Task: estimate the WC result for Ni3Ag3Sn2 (space group P-4m2).
Answer: density of states within about 0.2 eV of the Fermi level 0.522 states/eV per atom

Task: estimate the r²SCAN result for Zr₃NbSi₄ (space group Pmmm, No. 47) (on the lattice of NbTi3Si4).
Answer: density of states within about 0.2 eV of the Fermi level 0.476 states/eV per atom

Q: What does GGA-PBEsol give for Ti2Nb3N5 (space group P-6m2)?
A: The density of states within about 0.2 eV of the Fermi level is 0.484 states/eV per atom.

Task: estimate the PBE+rVV10L result for InAuAsCl (space group P3m1, No. 156).
Answer: density of states within about 0.2 eV of the Fermi level 0.457 states/eV per atom

Task: estimate the GGA-PBEsol result for cubic perovskite barium ruthenate (space group Pm3̄m, No. 221) (at 6 GPa).
Answer: density of states within about 0.2 eV of the Fermi level 0.710 states/eV per atom, spin polarisation near the Fermi level 2.52 % and largest spin moment on one atom 0.532 μB

Q: What does r²SCAN give for ReMoS₄ (space group Pm, No. 6)?
A: The density of states within about 0.2 eV of the Fermi level is 0.495 states/eV per atom.

In experiments on TaC (Fm-3m), the shear modulus is 216 GPa (room-temperature experiment of Brown et al. 1966) and the Young's modulus is 560 GPa.
Q: What does GGA-PBEsol give for TaC (space group F-43m)?
A: The density of states within about 0.2 eV of the Fermi level is 0.360 states/eV per atom, the mean Fermi velocity is 6.966 10⁵ m/s, the shear modulus (Hill average) is 80.43 GPa, the Young's modulus (Hill average) is 216.7 GPa, the elastic constant C11 is 333.8 GPa and the elastic constant C12 is 187.1 GPa.

Task: estimate the WC result for Ag5NiSn2 (space group Pmm2).
Answer: density of states within about 0.2 eV of the Fermi level 0.335 states/eV per atom

Q: What does SCAN give for SnMgAu₂La₂ (space group P3m1, No. 156)?
A: The density of states within about 0.2 eV of the Fermi level is 0.744 states/eV per atom.

Task: estimate the LDA result for a 2D slab of ordered TiTe₁.₅S₀.₅.
Answer: density of states within about 0.2 eV of the Fermi level 0.654 states/eV per atom

Q: What does LDA give for Ni₆CoMn (space group P4/mmm, No. 123)?
A: The density of states within about 0.2 eV of the Fermi level is 1.215 states/eV per atom, the spin polarisation near the Fermi level is -57.35 % and the largest spin moment on one atom is 3.017 μB.

Q: What does GGA-PBE give for a sheet of RhO2 (+1% biaxial strain in its plane)?
A: The density of states within about 0.2 eV of the Fermi level is 1.000 states/eV per atom, the energy relative to the unstrained cell is 2.935 meV/atom and the mean in-plane stress, positive in tension is 1.736 N/m.